{"formula": "Se₆SnTaTi", "sg": "P3m1, No. 156", "xc": "rVV10", "atomic volume [Å³ per atom]": 24.2}
{"formula": "AsGa₂InP₂", "sg": "I4̄m2, No. 119", "case": "P = 1 GPa", "xc": "PET-MAD-S 1.6 (machine-learned potential)", "remark": "without LO-TO splitting", "maximum zone-center phonon frequency (no LO-TO splitting) [cm^-1]": 349}
{"formula": "GePb₂Sn", "sg": "Pmm2, No. 25", "case": "P = 3 GPa", "xc": "DFT-PBEsol", "atomic volume [Å³ per atom]": 32.5}
{"formula": "HfZr2Se3Te3", "sg": "P3m1", "case": "at 4.5 GPa", "xc": "r2SCAN+D3(BJ)", "relative volume variation [%]": -10.29}
{"formula": "AgAu₆CuSc₄", "sg": "I4mm, No. 107", "xc": "SCAN+rVV10", "near-Fermi-level density of states (DOS, window half-width ≈ 0.4 eV) [states/eV per atom]": 0.315}
{"formula": "rock-salt InTe", "xc": "WC", "near-Fermi-level density of states (DOS, window half-width ≈ 0.2 eV) [states/eV per atom]": 0.487, "mean Fermi speed [10⁵ m/s]": 9.631}
{"formula": "Lu₃P₆YZr₂", "sg": "Amm2, No. 38", "xc": "DFT-r2SCAN", "crystallographic density Dx [g/cm³]": 6.703, "⟨dNN⟩ [Å]": 2.693, "unit-cell edge length a [Å]": 5.456, "lattice parameter b [Å]": 5.457, "c-axis length [Å]": 16.35, "mean nearest-neighbour (NN) distance of yttrium for a coordination number of 6 [Å]": 2.745}
{"formula": "1T-HfSe₂", "sg": "P3̄m1, No. 164", "case": "P = 2 GPa", "xc": "r2SCAN+D3(BJ)", "unit-cell edge length a [Å]": 3.708, "c-axis length [Å]": 5.990, "crystallographic density Dx [g/cm³]": 7.830, "⟨dNN⟩ [Å]": 2.648, "min. Se–1NN distance [Å]": 2.648, "longest Se bond length in the first coordination shell [Å]": 2.648, "observed": "HfSe2 (1T, P-3m1) at ambient pressure: a = 3.76 Å (single crystal, 20 K, electron diffraction in EELS spectrometer); HfSe2 (P-3m1) at ambient pressure: density = 7.46 g/cm³"}
{"formula": "Ag₂Cu₃In", "sg": "P6̄2m, No. 189", "xc": "AM05", "formation energy per atom [eV/atom]": 0.11}
{"formula": "Cl₆IrLiTl₂", "sg": "I4/m, No. 87", "xc": "DFT-r2SCAN", "atomic volume [Å³ per atom]": 23.8}
{"formula": "InPSi", "sg": "R3m, No. 160", "xc": "DFT-r2SCAN", "remark": "without LO-TO splitting", "maximum zone-center phonon frequency (no LO-TO splitting) [cm^-1]": 468}
{"formula": "Al₂HfNi₄Zr", "sg": "P6̄m2, No. 187", "xc": "r2SCAN+rVV10", "near-Fermi-level density of states (DOS, window half-width ≈ 0.2 eV) [states/eV per atom]": 0.625}
{"formula": "Ba2LuVO6", "sg": "Fm-3m", "xc": "DFT-PBEsol", "remark": "doubtful: two programs disagree under PBEsol", "harmonic mean of the directional hole effective masses [m_0]": 2.757}
{"formula": "LaS₂Sc", "sg": "P4/mmm, No. 123", "xc": "HSEsol", "atomic volume [Å³ per atom]": 21.4}
{"formula": "CSi₇", "sg": "P4̄m2, No. 115", "case": "P = 15 GPa", "xc": "DFT-r2SCAN", "near-Fermi-level density of states (DOS, window half-width ≈ 0.2 eV) [states/eV per atom]": 0.045}
{"formula": "Cu₂Ni", "sg": "I4/mmm, No. 139", "case": "keeping the NiAu₂ lattice", "xc": "BEEF-vdW", "remark": "without LO-TO splitting", "maximum zone-center phonon frequency (no LO-TO splitting) [cm^-1]": 126}